First-principles data

- Al2PAs in P3m1, on the lattice of Ga2PAs: PBE lowest optical phonon at the zone centre (negative if imaginary) 88.30 cm⁻¹, mean electronic relative permittivity 8.826, long-wavelength refractive index (mean over directions) 2.971
- LaZn2 in Imma: r2SCAN volume 22.1 Å³ per atom [expt.: volume = 23.00 Å³/atom (diffraction)]
- lithium bromide in P6$_{3}$/mmc: PBE+D3(BJ) calculated smallest direct gap 5.298 eV [expt.: LiBr (Fm-3m): band gap = 7.6 eV]
- Sr$_{3}$Hg$_{3}$As$_{2}$P in P-6: PET-OMat-S (machine-learned potential) energy of formation -0.65 eV per atom
- Cs$_{2}$PdAgF$_{6}$ in Fm-3m: PBE+rVV10L+U calculated band gap 0.00 eV
- lithium bismuthate in R-3c, same cell size and shape as LiNbO$_{3}$: HSE06@PBE calculated band gap 2.48 eV [expt.: unstrained LiBiO3 (Pccn): optical gap = 1.8 eV (diffuse reflectance)]
- In$_{3}$GaSe$_{2}$S$_{2}$ in P3m1: PET-OMat-S+D3(BJ) (machine-learned potential) elastic constant C44 8.07 GPa
- rutile hafnium oxide: LDA volume 12.1 Å³ per atom [expt.: HfO2 (P21/c): volume = 11.53 Å³/atom (diffraction)]
- Gd$_{2}$GaSbO$_{7}$ in Imma: PBE+U net moment 1.27 μB per atom
- In2Ga3As5 in C2: PET-MAD-S 1.6+D3(BJ) (machine-learned potential) bulk modulus 61 GPa
- Cr$_{3}$Te in Fm-3m: LDA density of states within about 0.2 eV of the Fermi level 1.221 states/eV per atom, spin polarisation near the Fermi level 45.29 %, largest spin moment on one atom 1.397 μB
- TaRuRhAl in P4mm: PET-OMat-S (machine-learned potential) lowest optical phonon at the zone centre (negative if imaginary) 117.7 cm⁻¹
- PbFe2TiO6 in R3: MACE-MPA-0 (machine-learned potential) elastic constant C44 35.86 GPa, Poisson's ratio (Hill average) 0.362, longitudinal speed of sound in a polycrystal 5.851 km/s, transverse speed of sound in a polycrystal 2.720 km/s, elastic Debye temperature 397.7 K
- monoclinic indium monoselenide, pressurized to 1.5 GPa: r²SCAN+rVV10 lowest optical phonon at the zone centre (negative if imaginary) 54.09 cm⁻¹
- AsFeO3 in R3m, +6.75% shear strain between [1-100] and [0001]: PBE hole mass (harmonic mean over directions) 1.306 m_e, largest spin moment on one atom 3.756 μB, energy relative to the unstrained cell 1.863 meV/atom, shear stress 0.726 GPa
- BaCaTi$_{2}$O$_{6}$ in P4mm: revTPSS calculated band gap 1.75 eV